CaO6PbZr2 (space group No. 123) was studied in PET-OMat-S (machine-learned potential), where its V/N equals 14 Å3/atom.

In experiments on HgS (P3121), the volume is 23.55 Å³/atom (diffraction). Within BLYP, cinnabar (HgS) (space group P3121) is found to have a V/N of 27 Å3/atom.

In experiments on TeZn (F-43m), the volume is 28.22 Å³/atom (diffraction). Within PBEsol+SOC, NaCl-type TeZn is found to have a V/N of 23 Å3/atom.

Within GGA-PBEsol, Ag3AsCa3P2 (space group No. 174) is found to have a V/N of 20 Å3/atom.

MgCr2S4 (space group Fd-3m) (at 5 GPa) was studied in SevenNet-0 (machine-learned potential), where its V/N equals 18 Å3/atom.

SSeZn2 (space group No. 156) (P3m1 order with 38% unlike pairs) was studied in PET-OMat-S (machine-learned potential), where its V/N equals 22 Å3/atom.

In the lab, As2Si (Pa-3) shows a volume of 18.21 Å³/atom (diffraction). cubic As2Si was studied in PET-OMAD-S (machine-learned potential), where its V/N equals 18 Å3/atom.

Experimentally, unstrained Ga2O3 (C2/m) has a volume of 10.44 Å³/atom (273 K, diffraction). monoclinic Ga2O3 (+1.5% uniaxial strain along [100]) was studied in GGA-PBEsol, where its V/N equals 11 Å3/atom.

Within PET-OMat-S (machine-learned potential), NiRu (space group No. 123) is found to have a V/N of 12 Å3/atom.

Within PET-MAD-S 1.6 (machine-learned potential), AlAu2Cu (space group No. 187) (at 4 GPa) is found to have a V/N of 15 Å3/atom.

AsGa2P (space group No. 156) was studied in GFN1-xTB (tight binding), where its V/N equals 23 Å3/atom.

Cd3Sb2 (space group No. 224) was studied in PET-OMat-S (machine-learned potential), where its V/N equals 32 Å3/atom.

ScYAl2O6 (space group P-3m1) (at 2.5 GPa) was studied in LDA, where its V/N equals 11 Å3/atom.

Within PBEsol+D4, wurtzite GaSb is found to have a V/N of 28 Å3/atom.

Pb2SeTe (space group P3m1) was studied in LDA, where its V/N equals 37 Å3/atom.

Within LDA, GeSSe (space group No. 156) is found to have a V/N of 20 Å3/atom.

Within GGA-PBE, KLiO6Ta2 (space group No. 146) (at 9 GPa) is found to have a V/N of 12 Å3/atom.

Ho3Fe6Sn5 (space group Immm) was studied in GGA-PBE, where its V/N equals 19 Å3/atom.

AuBr2ClCs (space group No. 8) was studied in GGA-PBEsol, where its V/N equals 32 Å3/atom.

Ge5Si3 (space group R3m) was studied in SevenNet-0 (machine-learned potential), where its V/N equals 22 Å3/atom.

B6Mo5 (space group No. 65) was studied in r²SCAN, where its V/N equals 10 Å3/atom.

In the lab, ZnS (8-layer polytype, P63mc) shows a volume of 19.71 Å³/atom (diffraction). ZnS (space group P3m1) was studied in GGA-PBE, where its V/N equals 20 Å3/atom.

Within GGA-PBEsol, Ge2NiPd (space group No. 31) is found to have a V/N of 15 Å3/atom.

Within Tersoff (force field), CSi2 (space group No. 164) is found to have a V/N of 13 Å3/atom.

Ge2Re (space group No. 12) was studied in GGA-PBEsol, where its V/N equals 16 Å3/atom.

SSe2Zn3 (space group No. 71) was studied in PET-OMat-S (machine-learned potential), where its V/N equals 19 Å3/atom.

Within PBE+D3(BJ), HfZrS2TeSe (space group Pm) (-1.2% biaxial strain in the (001) plane) is found to have a V/N of 24 Å3/atom.

Within GGA-PBEsol, Co2HfSi2 (space group No. 139) (at 16 GPa) is found to have a V/N of 12 Å3/atom.

Within PET-OMAD-S (machine-learned potential), C2Ge7Sn3 (space group No. 8) is found to have a V/N of 21 Å3/atom.

Within GGA-PBE, CHf3N3Ti (space group No. 99) (+1% biaxial strain in the (110) plane) is found to have a V/N of 12 Å3/atom.

Within GGA-PBE, NiPtAl6 (space group P-6m2) is found to have a V/N of 15 Å3/atom.

Within GGA-PBEsol, Cu5Li (space group No. 191) is found to have a V/N of 13 Å3/atom.